Simulation summary

formula; symmetry; case; experimental value; functional; remark; result
orthorhombic In3BP4; Amm2; fixed Ga3BP4 cell; -; DFT-PBEsol; -; computed band gap E_g 0.00 eV
tetragonal BaSn2S3; I4/mmm; -; BaSn2S3 (P21/m): volume = 26.70 Å³/atom (diffraction); DFT-HSE06; -; atomic volume 27.7 Å3/atom
trigonal Cd3Ga3Te2SeI3; P31m; -; -; MS-PBEl; doubtful: it includes the strain energy of another functional's geometry; formation enthalpy -0.38 eV per atom
MgAu2ZnAl; P3m1; -; -; DFT-r2SCAN; -; atomic volume 18.0 Å3/atom
rhombohedral Au2SnSb; R-3m; -; -; DFT-PBEsol; -; lowest q = 0 optical phonon frequency ν_opt (minus sign if imaginary) 79.98 1/cm
monoclinic GaCl2Br; C2/m; at p = 1.5 GPa; -; r2SCAN+D3(BJ); without LO-TO splitting; ω_max(Γ) 439 1/cm
Hf2Zr2CN3; P3m1; -; -; r2SCAN+SOC; -; D(E) averaged from about 0.2 eV below to about 0.2 eV above E_F 0.245 states/eV per atom
tetragonal VNb2CN2; I4/mmm; fixed TiNb2CN2 cell; -; GAM; -; computed band gap E_g 0.00 eV
rhombohedral Cd4Hg3S6Se; R3m; at p = 1 GPa; -; GAM; -; atomic volume 27.5 Å3/atom
monoclinic Sc4GeO8; C2/m; fixed Ga4GeO8 cell; -; DFT-r2SCAN; without LO-TO splitting; ω_max(Γ) 805 1/cm
rhombohedral Ta2Co3Ni; R-3m; -; -; DFT-PBEsol; -; formation enthalpy -0.26 eV per atom
Zn4STe3; P3m1; -; -; PET-OMat-S (machine-learned potential); without LO-TO splitting; ω_max(Γ) 284 1/cm